Computed values

We ran HSE06 hybrid DFT on triberyllium dinitride (Ia-3) and found that its calculated VBM–CBM gap is 4.57 eV. As measured, Be3N2 (Ia-3) has a band gap of 3.8 eV (film, ellipsometry).
When AgCa<sub>2</sub>Sn<sub>2</sub> (C2/m) is calculated with r2SCAN meta-GGA, the calculated VBM–CBM gap is 0.00 eV.
When AgGa3Al12 (P4/mmm) is calculated with r2SCAN meta-GGA, the calculated VBM–CBM gap is 0.00 eV.
We ran r2SCAN meta-GGA on Ba<sub>2</sub>Pd<sub>4</sub>ScSn<sub>3</sub> (P-4m2) and found that its calculated VBM–CBM gap is 0.00 eV.
We ran r2SCAN meta-GGA on CaLaSr (P4/nmm) and found that its calculated VBM–CBM gap is 0.00 eV.
When B<sub>3</sub>Ca<sub>4</sub>HoO<sub>10</sub> (Cm) is calculated with HSE06 hybrid DFT (remark: 4f levels left out), the calculated VBM–CBM gap is 6.24 eV.
When B<sub>2</sub>K<sub>3</sub>O<sub>6</sub>Sr (P-3m1) is calculated with HSE06 hybrid DFT, the calculated VBM–CBM gap is 0.00 eV.
When Na<sub>2</sub>PaPb<sub>3</sub>Se<sub>6</sub> (C2/m) is calculated with HSE06 hybrid DFT, the calculated VBM–CBM gap is 2.24 eV.
When C18H20Cd2N10O12 (P-1) is calculated with HSE06 hybrid DFT, the calculated VBM–CBM gap is 4.13 eV.
We ran r2SCAN+rVV10 on Ba<sub>2</sub>CeS<sub>6</sub>U (P2<sub>1</sub>/c) and found that its calculated VBM–CBM gap is 0.07 eV.
When RbAu2PS4 (I222) is calculated with HSE06 hybrid DFT, the calculated VBM–CBM gap is 2.35 eV.
When AuCaSb (P6<sub>3</sub>mc) is calculated with HSE06 hybrid DFT, the calculated VBM–CBM gap is 0.00 eV.
When CaFe<sub>2</sub>LaO<sub>6</sub> (P2<sub>1</sub>/m) is calculated with HSE06 hybrid DFT, the calculated VBM–CBM gap is 0.13 eV.
When Br<sub>6</sub>KPuRb<sub>2</sub> (P2<sub>1</sub>/c) is calculated with r2SCAN+U, the calculated VBM–CBM gap is 2.03 eV.
When As<sub>3</sub>CuHf<sub>2</sub> (P-4m2) is calculated with HSE06 hybrid DFT, the calculated VBM–CBM gap is 0.00 eV.
When BaCa4Te5 (C2/m) is calculated with HSE06 hybrid DFT, the calculated VBM–CBM gap is 2.22 eV.
When K2MgZnP2 (Ibam) is calculated with HSE06 hybrid DFT, the calculated VBM–CBM gap is 2.06 eV.
We ran r2SCAN meta-GGA on HgMgS<sub>2</sub> (Cm) and found that its calculated VBM–CBM gap is 1.49 eV.
When FORb<sub>3</sub> (C2/c) is calculated with r2SCAN+rVV10, the calculated VBM–CBM gap is 0.64 eV.
When CuIrF6 (P-1) is calculated with HSE06 hybrid DFT, the calculated VBM–CBM gap is 2.06 eV.
We ran r2SCAN meta-GGA on YPtAl2 (Pnma) and found that its calculated VBM–CBM gap is 0.00 eV.
We ran HSE06 hybrid DFT on S<sub>4</sub>TaY (C2/c) and found that its calculated VBM–CBM gap is 2.34 eV.
When CsPdSe (C2/m) is calculated with r2SCAN+rVV10, the calculated VBM–CBM gap is 0.00 eV.
When K<sub>2</sub>O<sub>7</sub>Tl<sub>4</sub> (P-31m) is calculated with HSE06 hybrid DFT, the calculated VBM–CBM gap is 1.17 eV.
We ran HSE06 hybrid DFT on C<sub>19</sub>H<sub>11</sub>Cl<sub>2</sub>MnN<sub>3</sub> (P-1) and found that its calculated VBM–CBM gap is 2.50 eV.
When Au<sub>6</sub>InY (C2/m) is calculated with HSE06 hybrid DFT, the calculated VBM–CBM gap is 0.00 eV.
We ran HSE06 hybrid DFT on F<sub>12</sub>Fe<sub>2</sub>Pb<sub>3</sub> (P-1) and found that its calculated VBM–CBM gap is 4.39 eV.
We ran HSE06 hybrid DFT on Cu<sub>2</sub>F<sub>8</sub>Ti (C2/m) and found that its calculated VBM–CBM gap is 4.09 eV.
We ran HSE06 hybrid DFT on La<sub>2</sub>Ni<sub>4</sub>PSb<sub>3</sub> (P-4m2) and found that its calculated VBM–CBM gap is 0.00 eV.
When PdRh<sub>3</sub>Zr<sub>4</sub> (Pm) is calculated with r2SCAN meta-GGA, the calculated VBM–CBM gap is 0.00 eV.
When Cl<sub>6</sub>Li<sub>4</sub>Zn (Cc) is calculated with HSE06 hybrid DFT, the calculated VBM–CBM gap is 6.50 eV.
When Cs2SnP2Se6 (P21/c) is calculated with HSE06 hybrid DFT, the calculated VBM–CBM gap is 2.71 eV. As measured, it has a band gap of 2.06 eV (monoclinic).